chalcopyrite CuGaTe2 (I-42d, tetragonal), gallium-site lithium (Li(Ga)), 1 in 8
functional: optB88-vdW
calculated widest gap near the Fermi level: 0.312 eV
calculated gap between filled and empty levels: 0.000 eV
experimental value: undoped CuGaTe2 (chalcopyrite, I-42d): band gap = 1.23 eV

Cd5ZnS5Se (Cm, monoclinic), neutral lithium at an interstitial site (Li(i)), 36-atom cell
functional: HSE06
calculated widest gap near the Fermi level: 1.934 eV
calculated gap between filled and empty levels: 0.000 eV

SrLaAgSeTe2 (Cmcm, orthorhombic)
functional: HSE06
calculated widest gap near the Fermi level: 1.646 eV
calculated gap between filled and empty levels: 1.646 eV

NaVO2F2 (P21), Pb substituting for Na, 1 in 4
functional: DD-RSH-CAM
remark: doubtful: the result may have an error that comes from the set-up or the analysis
calculated widest gap near the Fermi level: 0.621 eV

MgZn5S3Se3 (Pm, monoclinic)
functional: PBEsol
calculated widest gap near the Fermi level: 1.653 eV
calculated gap between filled and empty levels: 1.653 eV

MnWO4 (Cmcm, orthorhombic)
functional: HSE06
remark: not the ground state
calculated widest gap near the Fermi level: 4.030 eV
calculated gap between filled and empty levels: 4.030 eV
largest spin moment on one atom: 4.406 μB
experimental value: MnWO4 (P2/c): ordered moment = 4.6 μB (for Mn, at a low temperature, by neutron powder diffraction, on a polycrystal)

ZnAl2O4 spinel, zinc-site titanium (Ti(Zn)), 1 in 8
functional: HSE06
calculated widest gap near the Fermi level: 4.752 eV
calculated gap between filled and empty levels: 1.272 eV
net spin moment of the cell: 2 μB
largest spin moment on one atom: 1.442 μB

CaSn2O4 (Imma, orthorhombic), calcium-site sodium (Na(Ca)), 25% Na
functional: HSE06
remark: doubtful: a missing or small moment may come from starting with too little spin, or none
calculated widest gap near the Fermi level: 2.114 eV
calculated gap between filled and empty levels: 0.000 eV

GeO2 (Pna21, orthorhombic)
functional: HSE06
calculated widest gap near the Fermi level: 5.658 eV
calculated gap between filled and empty levels: 5.658 eV
experimental value: GeO2 (rutile, P42/mnm): band gap = 4.68 eV

CoI3 (C2/m, monoclinic)
functional: HSE06
calculated widest gap near the Fermi level: 1.597 eV
calculated gap between filled and empty levels: 1.597 eV

ScIn2GaN4 (R3m, rhombohedral)
functional: HSE06
calculated widest gap near the Fermi level: 2.344 eV
calculated gap between filled and empty levels: 2.344 eV

YScInN3 (Pmmn, orthorhombic), indium-site germanium (Ge(In)), 1 in 8
functional: HSE06
calculated widest gap near the Fermi level: 1.615 eV
calculated gap between filled and empty levels: 0.000 eV